Q: What does DFT (LDA) give for wurtzite AlN (P63mc) (-1.5% biaxial strain in the (0001) plane, other dimensions held) (remark: without LO-TO splitting)?
A: The top zone-centre optical mode is 756 cm⁻¹.
Experiment gives AlN (F-43m) a highest zone-centre phonon of 646 cm⁻¹ (film, infrared spectroscopic ellipsometry).

Task: estimate the vdW-DF2 result for rock-salt SnP (Fm-3m) (-4.5% uniaxial strain along [001], other dimensions held) (remark: without LO-TO splitting).
Answer: top zone-centre optical mode 153 cm⁻¹

Task: estimate the DFT-PBEsol result for NaBi (P4/mmm) (at 0.5 GPa) (remark: without LO-TO splitting).
Answer: top zone-centre optical mode 167 cm⁻¹

Q: What does PW91 give for wurtzite cadmium telluride (#186) (remark: without LO-TO splitting)?
A: The top zone-centre optical mode is 136 cm⁻¹.
In the lab, CdTe (F-43m) shows a highest zone-centre phonon of 141 cm⁻¹ (Raman scattering).

Task: estimate the DFT-PBE result for vacancy-ordered double perovskite potassium hexabromostannate (#225) (biaxial ε_∥ = -1.5%, (110) plane) (remark: without LO-TO splitting).
Answer: top zone-centre optical mode 205 cm⁻¹

Task: estimate the PET-OMAD-S (machine-learned potential) result for the Al-Cu compound AlCu (#221) (remark: without LO-TO splitting).
Answer: top zone-centre optical mode 250 cm⁻¹

Q: What does GFN1-xTB (tight binding) give for niobium disulfide (NbS2) (#164) (biaxial ε_∥ = +3%, (0001) plane) (remark: without LO-TO splitting)?
A: The top zone-centre optical mode is 332 cm⁻¹.
Measurements on unstrained NbS2 (3-layer polytype, R3m) find a highest zone-centre phonon of 450 cm⁻¹ (Raman spectroscopy).

Task: estimate the DFT-r2SCAN result for the Nb-Ru-Co-Al compound NbRuCoAl (#99) (remark: without LO-TO splitting).
Answer: top zone-centre optical mode 386 cm⁻¹

Task: estimate the PET-OMat-S (machine-learned potential) result for ordered Zr0.5Ti0.5Ge (#31) (remark: without LO-TO splitting).
Answer: top zone-centre optical mode 271 cm⁻¹

Q: What does EAM (force field) give for the Ag-Cu-Al compound Ag3Cu4Al3 (#156) (remark: without LO-TO splitting)?
A: The top zone-centre optical mode is 278 cm⁻¹.

Q: What does DFT-PBEsol give for trigonal tellurium (biaxial ε_∥ = -0.5%, (0001) plane) (remark: without LO-TO splitting)?
A: The top zone-centre optical mode is 125 cm⁻¹.
Experiment gives unstrained Te (P3221) a highest zone-centre phonon of 141 cm⁻¹ (Raman at room temperature).

Task: estimate the PET-OMat-S (machine-learned potential) result for antifluorite magnesium germanide (remark: without LO-TO splitting).
Answer: top zone-centre optical mode 249 cm⁻¹

Q: What does PET-OMat-S (machine-learned potential) give for the Fe-Co-Pd compound Fe4Co3Pd (#229) (remark: without LO-TO splitting)?
A: The top zone-centre optical mode is 295 cm⁻¹.

Task: estimate the DFT-PBEsol result for B2NP (#160) (remark: without LO-TO splitting).
Answer: top zone-centre optical mode 988 cm⁻¹

Q: What does PET-MAD-S 1.6 (machine-learned potential) give for ordered Si0.5Ge0.25Sn0.25 (#6) (biaxial ε_∥ = +1.5%, (010) plane) (remark: without LO-TO splitting)?
A: The top zone-centre optical mode is 442 cm⁻¹.

Q: What does PBE+D3(BJ) give for lithium metaarsenate (LiAsO3) (#160) (remark: without LO-TO splitting)?
A: The top zone-centre optical mode is 910 cm⁻¹.